Simulation summary

SmOCl in P4/nmm; DFT-r2SCAN; volume per atom 17.9 Å³/atom; vs expt.: volume 17.76 Å³/atom (diffraction)
MgZn₃Se₃Te/In₂PAs (ε = −0.3%, cation-first stacking, As–Zn pairs); HSE06 with PBE spin-orbit shift and PBE potential alignment (remark: positive if it keeps its carrier in the second material); CBO 0.312 eV
SiC: 4H-SiC with 3 H added and 1 Si removed, in charge state +1, structure 4d635a; DFT-r2SCAN; energy relative to the starting structure -2.67 eV
Ca₃SiO in #221, (100) surface plane; DFT-PBE; surface formation energy 0.89 J m-2
Rh₇B₃ in #186, (213̄1) surface plane; DFT-r2SCAN; surface formation energy 2.22 J m-2
GaN: GaN with 1 C, 1 Mg and 1 H added, and 1 Ga and 2 N removed, structure 9ba605; DFT-r2SCAN; energy relative to the starting structure -1.86 eV
ThPt in Cmcm, (010) surface; DFT-PBE; E_vac − EF 2.81 eV
ZrOsGe in #189; DFT-r2SCAN; ΔEf -0.69 eV atom⁻¹
La₃Tl₅ in #63, (112) surface plane; DFT-r2SCAN; E_vac − EF 3.52 eV
MgO: MgO with 2 B and 1 C added, and 1 Mg removed, in charge state −2, structure 54451d; DFT-r2SCAN; energy relative to the starting structure -3.43 eV
Sr2Ta2O7 in Fd-3m; DFT-r2SCAN; net magnetization 0.00 Bohr magnetons per atom
Cs₂Cu₇Te₂Se₄ in #35; DFT-r2SCAN; volume per atom 23.3 Å³/atom